| formula | symmetry | case | theory | remark | result | experiment |
|---|---|---|---|---|---|---|
| FeNiAl2 | P4/mmm, No. 123 | - | HSE06 hybrid DFT | - | electronic density of states near the Fermi level (within about 0.2 eV) 0.228 states/eV per atom; average Fermi velocity 6.737 10⁵ m/s | - |
| Mn2IrRu2PtAl2 | P-4m2, No. 115 | in the Mn2IrCo2PtAl2 lattice | HSEsol | - | calculated VBM–CBM gap 0.00 eV | - |
| Ca3Mn2CoRu3As6 | F222 | - | MACE-MPA-0 (machine-learned potential) | - | shear modulus (VRH average) 25.93 GPa; isotropic Young's modulus in the Voigt–Reuss–Hill (VRH) scheme 68.68 GPa; isotropic Poisson ratio (VRH) 0.324; v_L (polycrystal) 3.941 km/s; v_t (polycrystal) 2.011 km/s; Debye characteristic temperature from elastic data 256.0 K | - |
| SiC | P3m1, No. 156 | uniaxial strain ∥ [1-100]: +2%, transverse dimensions constant | GFN1-xTB (tight binding) | - | average electron effective mass 0.61 m₀ | unstrained SiC (phase not stated): electron mass = 0.6 m_e (mean value) |
| HfTaSnSe6 | Cm, No. 8 | - | DFT-LDA | - | electronic density of states near the Fermi level (within about 0.2 eV) 0.270 states/eV per atom | - |
| Cs2PdHgBr6 | I4/mmm, No. 139 | -3% axial strain in the [100] direction | r2SCAN meta-GGA | - | atomic volume 34.5 Å3/atom | - |
| Ge2SeTe | Pmn21, No. 31 | +2.4% biaxial (010) strain at constant perpendicular cell length | r2SCAN+rVV10 | - | harmonic mean of the directional hole effective masses 0.333 m₀; strain energy per atom 7.247 meV/atom; avg. in-plane stress (+ = tension) 1.869 GPa | - |
| Zr3W3C5 | Cm, No. 8 | -2% equibiaxial strain in (001) | r2SCAN meta-GGA | - | atomic volume 12.2 Å3/atom | - |
| LN-type ZnTiO3 | - | +2.25% shear, axes [0001] and [1-100] | HSE06+BSE | - | ground-state direct-exciton binding energy 0.433 eV; n at 589 nm including e–h interaction 2.436 | - |
| SiF4 | C2/c, No. 15 | +2% biaxial (001) strain at constant perpendicular cell length | vdW-DF-C09 | - | strain energy per atom 1.841 meV/atom; avg. in-plane stress (+ = tension) 1.156 GPa | - |
| LiYO2 | P4/nmm | - | rev-vdW-DF2 | - | calculated direct band gap 1.456 eV | - |
| Cd4GeSiO8 | P2/m, No. 10 | +2.4% equibiaxial strain in (010) | HSE06 hybrid DFT | - | calculated VBM–CBM gap 2.05 eV | - |
| Sc2PtGa | P4/mmm, No. 123 | - | HSE06 hybrid DFT | - | electronic density of states near the Fermi level (within about 0.2 eV) 0.312 states/eV per atom; average Fermi velocity 7.564 10⁵ m/s | - |
| La4AsSe2S | Fmmm, No. 69 | - | SevenNet-l3i5 (machine-learned potential) | without LO-TO splitting | highest-frequency Γ mode without LO–TO splitting 225 cm-1 | - |
| Cu5PdNi2 | I4/mmm, No. 139 | - | LDA (VWN) | - | electronic density of states near the Fermi level (within about 0.2 eV) 0.699 states/eV per atom | - |
| Zr2TiS2Se4 | P3m1 | - | rev-vdW-DF2 | doubtful: it includes the strain energy of another functional's geometry | ΔE_f -1.39 eV per atom | - |
| D019 Fe3Ga | - | - | CHGNet 0.3.0 (machine-learned potential) | - | atomic volume 12.1 Å3/atom | Fe3Ga (Pm-3m): volume = 12.67 Å³/atom (diffraction) |
| C34H24O2 | C2/c, No. 15 | - | HSE06+D3(BJ) | - | calculated direct band gap 1.739 eV | - |
| Be2Zn5S7 | R3m | +1% biaxial strain in the (0001) plane | PBEsol+D4 | - | atomic volume 17.7 Å3/atom | - |
| Rb2AgTlF6 | C2/m, No. 12 | - | HSE06 hybrid DFT | - | calculated VBM–CBM gap 2.69 eV | - |
| Hf4Ru3Zn | P4/mmm, No. 123 | at 2 GPa | r2SCAN meta-GGA | - | unit cell dimension a 3.225 Å; lattice constant c 12.99 Å; crystal density 13.31 g cm⁻³; mean nearest-neighbour distance 2.789 Å; min. Ru–1NN distance 2.780 Å; longest Ru–neighbour distance in the first coordination sphere 2.801 Å | - |
| Cd3Y2O6 | R3m, No. 160 | in the Mg3Y2O6 lattice | r2SCAN meta-GGA | - | average electron effective mass 0.31 m₀ | - |
| USbSe | P4/nmm, No. 129 | - | r2SCAN meta-GGA | - | ΔE_f -1.22 eV per atom | - |
| EuAgTeF | P4/nmm, No. 129 | - | SevenNet-0 (machine-learned potential) | - | atomic volume 22.5 Å3/atom | - |